DFT results

Formula; Symmetry; System; Functional; Calculated minimum vertical band gap [eV]; measured
(010) Br2Cl4Rb2Zr surface; C2/m, No. 12; film thickness 3.6 Å; hybrid DFT (HSE06); 4.607; bulk Br2Cl4Rb2Zr (alloy, Fm-3m): optical gap = 3.78 eV (optical band gap)